DFT results

Within PBE, HfSiN [Cmmm] is found to have a cell volume per atom of 13.9 Å³/atom.
Within Stillinger-Weber (force field), CdZnSSe [Pmm2] (+0.8% uniaxial strain along [001]) is found to have an energy relative to the unstrained structure of 0.350 meV/atom and a uniaxial normal stress (compression negative) of 0.597 GPa.
hexagonal ordered Mo$_{0.5}$W$_{0.5}$SSe [P-6m2] was studied in LDA, where its directional harmonic mean hole mass ⟨1/m$_{h}$*⟩⁻¹ equals 0.759 mₑ.
Within r2SCAN+rVV10, TaInO2 [P-6m2] is found to have a cell volume per atom of 13.5 Å³/atom.
Within MACE-MPA-0 (machine-learned potential), GaGeSiO6 [P2] is found to have a cell volume per atom of 16.7 Å³/atom.
As measured, BaSi2 (Pnma) has a band gap of 1.24 eV (diffuse reflectance). Within PBE, tetragonal BaSi$_{2}$ [I4/mmm] is found to have a theoretical E$_{g}$ of 0.00 eV.
SnSiO4 [P21] was studied in PET-OMat-S (machine-learned potential), where its cell volume per atom equals 15.5 Å³/atom.
Within PBE, SnGe [P63mc] is found to have a DOS(E$_{F}$) of 0.021 states/eV per atom.
rhombohedral CaRu$_{2}$ZrO$_{6}$ [R32] was studied in MACE-MPA-0 (machine-learned potential) (remark: without LO-TO splitting), where its highest phonon wavenumber at q = 0 (without LO–TO splitting) equals 591 cm⁻¹.
Within r2SCAN, orthorhombic ordered Hf$_{0.25}$Zr$_{0.25}$Ti$_{0.5}$O$_{2}$ [Pmm2] is found to have a lattice parameter along the a axis of 3.462 angstrom, a b of 3.507 angstrom, a lattice parameter c of 10.40 angstrom, a ρ$_{calc}$ of 6.489 g/cm^3 and a mean distance to the closest neighbouring atom of 1.976 angstrom.
Within PET-OMat-S (machine-learned potential), triclinic YSc$_{2}$GaN$_{4}$ [P1] is found to have a Hill shear modulus of 98.61 GPa, an isotropic Young's modulus in the Voigt–Reuss–Hill (VRH) scheme of 240.0 GPa, a Hill-averaged Poisson ratio of 0.217, a polycrystalline P-wave velocity of 7.279 km s⁻¹, a polycrystalline transverse sound velocity of 4.376 km s⁻¹ and an elastic-constant Debye temperature T$_{D}$ of 624.6 K.
Within vdW-DF, tetragonal In$_{5}$Sn$_{7}$ [I4mm] is found to have a theoretical E$_{g}$ of 0.00 eV.
LuTaO4 [P-4m2] was studied in HSE06@PBE, where its theoretical E$_{g}$ equals 4.55 eV.
Within PBEsol, tetragonal InHF$_{2}$ [P4/mmm] (-1.6% biaxial strain in the (001) plane) is found to have a directional harmonic mean hole mass ⟨1/m$_{h}$*⟩⁻¹ of 0.560 mₑ, an energy relative to the unstrained structure of 6.913 meV/atom and an average in-plane stress (tensile positive) of -4.330 GPa.
Measurements on CuAlO2 (R-3m) find a volume of 10.04 Å³/atom (diffraction). Within MACE-MPA-0 (machine-learned potential), tetragonal CuAlO$_{2}$ [P4mm] is found to have a cell volume per atom of 11.6 Å³/atom.
Within PBE0, cubic K$_{2}$SnCl$_{6}$ is found to have a theoretical E$_{g}$ of 4.46 eV.